First-principles data

Task: estimate the r2SCAN+rVV10 result for ordered In0.75Al0.25As in P3m1.
Answer: V/N 26.7 Å^3/atom

Task: estimate the GGA-PBE result for Mn2PBr in R3m (remark: not the ground state).
Answer: V/N 25.6 Å^3/atom

Q: What does LDA give for trigonal Te in P3121 (-0.5% biaxial strain in the (10-10) plane)?
A: The V/N is 32.0 Å^3/atom.
Experimentally, unstrained Te (P3121) has a volume of 33.94 Å³/atom (diffraction).

Task: estimate the GGA-PBEsol result for Sr4La in R-3m.
Answer: V/N 47.2 Å^3/atom

Task: estimate the SevenNet-l3i5 (machine-learned potential) result for Pd6FeMn in Fm-3m.
Answer: V/N 14.8 Å^3/atom

Task: estimate the PBE+D3(BJ) result for ReMo3S8 in Imm2.
Answer: V/N 17.2 Å^3/atom

Q: What does SevenNet-0 (machine-learned potential) give for Mg3Hg2S4Se in R3m (under biaxial strain of -1% in the (0001) plane)?
A: The V/N is 25.0 Å^3/atom.

Q: What does GGA-PBE give for CrInO3 in R3c (under biaxial strain of -1% in the (10-10) plane)?
A: The V/N is 11.1 Å^3/atom.

Task: estimate the GGA-PBEsol result for FeNi3 in I4/mmm.
Answer: V/N 10.6 Å^3/atom
When FeNi3 (Pm-3m) is measured, the volume is 11.14 Å³/atom (diffraction).

Task: estimate the GGA-PBEsol result for Ga2TaScAs2 in F222 (under biaxial strain of +0.5% in the (100) plane).
Answer: V/N 16.7 Å^3/atom

Q: What does PET-OMAD-S (machine-learned potential) give for NaInSTe in Pmm2?
A: The V/N is 24.1 Å^3/atom.

Q: What does GGA-PBEsol give for GaIn3N3As in P3m1?
A: The V/N is 17.0 Å^3/atom.

Task: estimate the PET-MAD-S 1.6 (machine-learned potential) result for Rb2AuGaCl6 in Fm-3m.
Answer: V/N 26.3 Å^3/atom

Q: What does r²SCAN give for half-Heusler NiTiGe in F-43m?
A: The V/N is 14.8 Å^3/atom.

Task: estimate the GGA-PBE result for AgIn in P4/mmm (+3.6% biaxial strain in the (001) plane).
Answer: V/N 22.0 Å^3/atom

Task: estimate the LDA result for TiClF in P63/mmc.
Answer: V/N 18.2 Å^3/atom